First-principles data

[PBEsol] Ca4ZnO5 (space group I4): bulk modulus = 115 GPa
[r²SCAN] Ti2Sn (space group P63/mmc): bulk modulus = 123 GPa
[PBEsol] Ba-Ca-Ag-Bi compound BaCaAgBi (space group F-43m): bulk modulus = 36 GPa
[PBEsol] magnesium manganese mercury telluride (Mg3Mn2HgTe6) (space group P3m1) (remark: not the ground state): bulk modulus = 40 GPa
[PBEsol] Ge4RuP4 (space group P1): bulk modulus = 114 GPa
[HSE06] lanthanum scandium sulfide (LaSc3S4) (space group Pm-3m): bulk modulus = 98 GPa
[GFN1-xTB (tight binding)] Bi3InSe3Te3 (space group R3m): bulk modulus = 38 GPa
[PBEsol] zinc metastannate (space group C2/m): bulk modulus = 129 GPa
[rev-vdW-DF2] ordered GeSe0.5Te0.5 (space group R3m): bulk modulus = 32 GPa; vs observed: GeSe0.5Te0.5 (alloy, R3m): bulk modulus = 43 GPa (synchrotron powder XRD in a diamond anvil cell)
[PET-OMAD-S (machine-learned potential)] Zr-Au-Ga compound ZrAuGa (space group F-43m): bulk modulus = 137 GPa
[LDA] cesium lead thallium chloride (CsPbTlCl6) (space group P312) (remark: doubtful: it relaxed to a cell whose proportions differ from the given one's by over 8%): bulk modulus = 12 GPa
[HSE06] nickel aluminum germanide (NiAl4Ge) (space group P4/mmm): bulk modulus = 97 GPa
[PET-OMat-S (machine-learned potential)] Hf-Mn-Au compound Hf2MnAu (space group P4/mmm): bulk modulus = 142 GPa
[PBEsol] Zn2AsI (space group I-42d): bulk modulus = 41 GPa
[PBEsol] NaLi2YP2 (space group P-3m1): bulk modulus = 48 GPa
[HISS] Zr2AgIn (space group Pmmm): bulk modulus = 106 GPa
[MACE-MPA-0 (machine-learned potential)] V-Ni compound VNi5 (space group P-62m): bulk modulus = 218 GPa
[SevenNet-l3i5 (machine-learned potential)] Sr2TiO3F2 (space group P4/nmm): bulk modulus = 90 GPa
[LDA] Cu3AsSe4 (space group P-43m): bulk modulus = 80 GPa
[PBEsol] copper zirconium sulfide (Cu2ZrS3) (space group C2/m): bulk modulus = 61 GPa
[MACE-MPA-0 (machine-learned potential)] Ti-Pd-Cu compound TiPdCu2 (space group Pmmn): bulk modulus = 152 GPa
[PET-OMAD-S (machine-learned potential)] Ti-Ir-Rh-Ga compound TiIrRhGa (space group I-4m2): bulk modulus = 216 GPa
[PET-MAD-S 1.6 (machine-learned potential)] Mg2AgGaS4 (space group I-42m): bulk modulus = 61 GPa
[PET-MAD-S 1.6 (machine-learned potential)] ScZrZnCd (space group I4/mmm): bulk modulus = 82 GPa